LDA predicts that NaAgCl2 (space group P-3m1) has a me* of 0.37 mₑ.
r2SCAN+D3(BJ) gives SnF4 (space group I4/mmm) a calculated minimum direct band gap of 4.262 eV.
In experiments on unstrained MgF2 (P42/mnm), the band gap is 12.0 eV. HSE06@PBE predicts that rutile MgF2 (space group P42/mnm) (-1.2% biaxial strain in the (001) plane) has a calculated minimum direct band gap of 9.421 eV.
When unstrained LiC (Immm) is measured, the highest zone-centre phonon is 1872 cm⁻¹ (powder, Raman at room temperature). GGA-PBEsol gives orthorhombic LiC (space group Immm) ((010)-plane biaxial strain: +3%, cell clamped out of plane) (remark: without LO-TO splitting) an ω_max(Γ) of 1883 cm^-1.
GGA-PBEsol predicts that tetragonal In3PAs2 (space group I-4m2) (ε_biax = +1.5% in the (001) plane) has an out-of-plane strain ε⊥ for the (001) orientation of -1.744 %.
MACE-MPA-0 (machine-learned potential) predicts that Al2NP (space group R3m) has an average volume per atom of 15.2 Å³/atom.
LDA gives trigonal GeV3C3Sn (space group P3m1) (remark: doubtful: it includes the strain energy of another functional's geometry) a heat of formation of 0.30 eV/atom.
GW (G0W0 from PBE) predicts that tetragonal ZrAl2SrO6 (space group P4/mmm) has a calculated E_gap of 3.13 eV.
GGA-PBEsol gives trigonal GaIn2P2Sb (space group P3m1) an average volume per atom of 26.4 Å³/atom.
PET-MAD-S 1.6 (machine-learned potential) predicts that orthorhombic Bi3GaIn2 (space group Imm2) has an average volume per atom of 36.2 Å³/atom.
PET-OMAD-S (machine-learned potential) predicts that orthorhombic CaCl2 (space group Pnnm) has an incompressibility of 35 GPa.
r2SCAN+D3(BJ) predicts that tetragonal ordered Cd0.5Hg0.5Te (space group P-4m2) has a calculated E_gap of 0.31 eV.
GGA-PBE predicts that trigonal AlGa2P3 (space group P3m1) has a directional harmonic mean hole mass ⟨1/mh*⟩⁻¹ of 0.238 mₑ.
PBE+U gives orthorhombic CoCaB3O7 (space group Cmme) an a of 7.944 angstrom, a unit-cell edge length b of 11.88 angstrom and a lattice constant c of 4.401 angstrom.
PBE+D3(BJ) predicts that trigonal WTaSSe3 (space group P3m1) (ε_biax = +1.5% in the (0001) plane) has an a of 3.374 angstrom, a lattice constant c of 12.46 angstrom, a ρ_calc of 8.565 g/cm³, a mean nearest-neighbour (NN) spacing of 2.532 angstrom, a shortest Se nearest-neighbour distance of 2.553 angstrom and a longest Se–X distance (X = first-shell neighbor) of 2.599 angstrom.
GGA-PBEsol gives orthorhombic ordered Au3Sn0.5Ge0.5 (space group Pmm2) ((001)-plane biaxial strain: -2.4%, cell clamped out of plane) a mean nearest-neighbour (NN) spacing of 2.846 angstrom, a shortest Sn nearest-neighbour distance of 2.881 angstrom and a longest Sn–X distance (X = first-shell neighbor) of 2.902 angstrom.
GGA-PBEsol gives AgCu2In (space group P3m1) (remark: doubtful) a DOS near EF (about ±0.2 eV) of 0.279 states/eV per atom.
PET-MAD-S 1.6 (machine-learned potential) predicts that HfRuN2 (space group P-6m2) has a heat of formation of -0.37 eV/atom.
r²SCAN predicts that orthorhombic Al5Cu (space group Pmmn) (at 1.5 gigapascals) has an average volume per atom of 14.9 Å³/atom.
r2SCAN+rVV10 predicts that tetragonal Sn5MgO6 (space group P4mm) ((001)-plane biaxial strain: +1.5%, cell clamped out of plane) has a directional harmonic mean hole mass ⟨1/mh*⟩⁻¹ of 1.403 mₑ.
GGA-PBEsol gives Cd5ZnP2BiAs (space group Amm2) (-1.5% biaxial strain in the (001) plane) a longest Cd–X distance (X = first-shell neighbor) of 2.864 angstrom and an out-of-plane strain ε⊥ for the (001) orientation of 0.752 %.
GGA-PBE gives trigonal ordered Sn0.5Si0.125Ge0.375 (space group P3m1) (ε_biax = +1.5% in the (0001) plane) an average volume per atom of 30.3 Å³/atom.
GGA-PBEsol gives HfSi2O6 (space group C222) (-2.4% biaxial strain in the (100) plane) an energy relative to the unstrained structure of 9.491 meV per atom and a mean biaxial stress (tension positive) of -3.445 GPa.
GGA-PBEsol gives rhombohedral AlCo (space group R-3m) a DOS near EF (about ±0.2 eV) of 0.894 states/eV per atom, a Fermi-surface average of vF of 3.467 10⁵ m/s, a spin polarization near the Fermi level of -26.82 % and a largest local magnetic moment (spin contribution) of 0.639 μ_B.